DFT results

Li2Cd2AsI3 (P-4m2) was studied in HSE06, where its computed smallest direct gap equals 2.31 eV.
When RbBe2F5 (phase not stated) is measured, the refractive index is 1.332 (mean index). RbBe2F5 (R32) was studied in r2SCAN, of the electrons alone, at long wavelengths, where its refr. index equals 1.336 and its birefringence Δn equals 0.001.
MgPdZnGe (F-43m) was studied in r2SCAN, where its magnetic moment equals 0.00 μB/atom.
BaCN2 (R-3m) was studied in a fit to the RPA's screening (on r2SCAN's bands), where its inverse screening length equals 1.25 Å⁻¹.
In the lab, Ta2O5 (phase not stated) shows an electronic permittivity of 4.84 (refractive index squared). Ta2O5 (I-4) was studied in r2SCAN, where its high-frequency dielectric constant equals 4.62, its lowest optical phonon frequency equals 36 1/cm, its highest optical phonon frequency for q → 0 including the nonanalytic term equals 1021 1/cm, its highest principal index of refraction equals 2.17 and its maximum principal value of the tantalum Born effective charge tensor equals 9.89 e.
Within r2SCAN+rVV10, TlPb2InS4 (Cmmm) is found to have an ε(0) of 64.1.
Experimentally, InTe (tetragonal TlSe-type, I4/mcm) has a band gap of 0.4 eV (77 K, scanning tunnelling spectroscopy). InTe (R-3m) was studied in r2SCAN, where its computed electronic band gap equals 0.75 eV.
Within time-dependent LDA, MgS2 (R-3m) is found to have a main EELS peak energy (TDDFT) of 18.4 eV.